DFT-PBEsol predicts that the Co2GeSi (100) surface [P21] (film 8.9 angstroms in thickness) has a specific surface energy of 1.8 J/m2.

DFT-PBEsol gives the KFe2As2 (101) surface [I4/mmm] (film 7.1 angstroms in thickness) a N(E) within ~0.2 eV of EF of 0.808 states/eV per atom, a spin polarisation near the Fermi level of -54.78 % and a maximum spin magnetic moment on a single atom of 2.157 μB.

GFN1-xTB (tight binding) gives PbGe2Si3C6 [P31m] a conduction-band effective mass of 0.97 m₀.

DFT-PBEsol predicts that the (100) surface of Zr4PtZn [C2/m] (21.7 Å film) has a mean NN distance of 2.824 Å, a z_max − z_min of the slab's atomic positions of 19.70 Å and a minimum distance between any two atoms of 2.711 Å.

MACE-MPA-0 (machine-learned potential) predicts that Nb2O5 [Cm] has an atomic volume of 14 A^3/atom. In experiments on Nb2O5 (C2/c), the volume is 11.91 Å³/atom (diffraction).

DFT-PBEsol predicts that the (010) surface of fergusonite LaNbO4 [C2/c] (11.4 Å film) has an IP of 6.9 eV.

PET-OMat-S+D3(BJ) (machine-learned potential) gives bromine substituting for iodine in SbSI [Pnma] (on 1 of 8 sublattice sites) a substitution energy of -0.3 eV.

PET-MAD-S 1.6 (machine-learned potential) predicts that ScInN2 [P4/mmm] has a C44 of 134.7 GPa, a polycrystalline Poisson's ratio ν (Hill average) of 0.236, a polycrystalline longitudinal elastic wave velocity vl of 7.469 km/s, a transverse acoustic velocity vT in polycrystalline form of 4.390 km/s and an elastic Debye temperature θD of 633.1 K.

r²SCAN+D3(BJ)-ATM gives sulfur substituting for nitrogen (next to 1 Hf, 3 Ti and 2 Zr) in HfZr2Ti3N6 [Cm] (8.33% S doping) a N(E) within ~0.4 eV of EF of 0.366 states/eV per atom.

DFT (r2SCAN) predicts that Pd4Sb4Te3Se [R3] has a crystallographic density Dx of 8.084 g/cc, a mean NN distance of 2.696 Å, a unit-cell edge length a of 9.286 Å, a lattice constant c of 11.34 Å, an average bond length from Se to its 4 closest atoms of 2.725 Å and an average bond length from Te to its 4 closest atoms of 2.775 Å.

HSE06@PBE predicts that Mg3CdF8 [Cmmm] has a computed band gap of 7.0 eV.

HSE03 gives MnHfO3 [R3c] a computed width of the largest electronic gap close to EF of 4.280 eV, a computed ε(lowest unoccupied) − ε(highest occupied) of 4.280 eV and a maximum spin magnetic moment on a single atom of 4.052 μB.